DFT results

Crystal; Space group; Case; Theory; Remark; Result; experimental value
orthorhombic Cr5Fe; Cmmm; -; DFT (PBEsol); -; "spin polarisation in the vicinity of the Fermi level 40.77 %; Hill shear modulus 123.0 GPa; Young's modulus (Voigt–Reuss–Hill average) 319.8 GPa; VRH Poisson's ratio 0.300; polycrystalline longitudinal sound velocity 7.378 km/s; shear sound speed (polycrystalline) 3.944 km/s"; -
monoclinic NaHSe; Cc; -; DFT (PBEsol); -; static dielectric constant 5; -
orthorhombic Al8P7As; Fmm2; -; DFT (PBEsol); -; formation enthalpy -0.6 eV atom⁻¹; -
trigonal Zn3Sb2; P-3m1; -; DFT (PBEsol); -; "unit-cell edge length a 4.162 Å; unit-cell parameter c 7.160 Å; density 6.796 g/cm^3; avg. NN distance rNN 2.742 Å"; Zn3Sb2 (phase not stated): density 6.327 g/cm³ (specific gravity)
cubic RePd12; Im-3; -; hybrid DFT (HSE06); -; formation enthalpy 0.0 eV atom⁻¹; -
orthorhombic ZrRuSi; Ima2; -; DFT (r2SCAN); -; average volume per atom 16 Å³/atom; ZrRuSi (P-62m): volume 15.78 Å³/atom (diffraction)
triclinic Ga2Sb2Te5Se; P1; -; mBJ; -; average electron effective mass 0.65 m_0; -
orthorhombic Hg2ZnSSe2; Cmc21; -; Stillinger-Weber (force field); without LO-TO splitting; highest-frequency Γ mode without LO–TO splitting 430 cm^-1; -
TiNBr; R-3m; -; DFT (LDA); -; hole effective mass (harmonic mean over directions) 0.756 m_0; -
MgCr3VS8; R3m; -; PET-OMat-S (machine-learned potential); -; formation enthalpy -0.8 eV atom⁻¹; -
rhombohedral WMoSi3C5; R3m; -; SevenNet-l3i5 (machine-learned potential); -; average volume per atom 11 Å³/atom; -
rhombohedral CaNiCl6; R-3; -; PBEsol+U; -; "elastic stiffness c33 72.46 GPa; elastic stiffness c44 17.06 GPa; VRH Poisson's ratio 0.358; polycrystalline longitudinal sound velocity 4.494 km/s; shear sound speed (polycrystalline) 2.111 km/s; elastic Debye temperature θD 254.6 K"; -
Hg2ZnSeTe2; P3m1; at 4 GPa; DFT (r2SCAN); -; "reflectivity at 589 nm 32.79 %; index of refraction n for 589 nm light 3.437; index of refraction n for 193 nm light 1.724; k at 193 nm 2.241"; -
monoclinic Zr2TaS5Te; Cm; under biaxial strain of -1% in the (001) plane; r²SCAN+D3(BJ); -; average volume per atom 23 Å³/atom; -
Hf6Ga2C; P4/mmm; -; rSCAN; -; theoretical band-gap energy 0.0 eV; -
tetragonal TaMnNiRh; I-4m2; -; TM; -; "density of states within about 0.4 eV of the Fermi energy 0.784 states/eV per atom; maximum local spin moment 2.583 μB"; -
cubic VCo2Sn; Fm-3m; -; PET-OMat-S (machine-learned potential); -; K0 171 GPa; -
rhombohedral Sb2Te3; -; +1.12% [1-100]/[0001] shear strain; HSE06+D3; -; theoretical band-gap energy 0.4 eV; unstrained Sb2Te3 (rhombohedral, R-3m): band gap 0.3 eV
wurtzite CdSe; P63mc; +2.25% shear strain between [0001] and [11-20]; DD-r²SCANH; -; theoretical band-gap energy 1.9 eV; unstrained CdSe (α, P63mc): band gap 1.74 eV (298 K)
Fe2PtB2; P4/mbm; -; HISS; -; total magnetic moment per atom 1.2 μB/atom; -
tetragonal La2CrAlO6; P4/mmm; -; PBEsol+DMFT; not the ground state; "largest screened d-shell local moment in the paramagnetic phase 2.843 μB; largest instantaneous d-shell magnetic moment 2.997 μB"; -
tetragonal ZrIrGa5; P4/mmm; under biaxial strain of +2% in the (001) plane; DFT (r2SCAN); -; average volume per atom 17 Å³/atom; -
tetragonal PICl6; P-421m; -; HSE06+D3; -; average volume per atom 33 Å³/atom; -
tetragonal Fe6Co2PdNi; P4mm; -; DFT (PBEsol); -; "density of states within about 0.2 eV of the Fermi energy 0.836 states/eV per atom; spin polarisation in the vicinity of the Fermi level -50.49 %; maximum local spin moment 2.937 μB"; -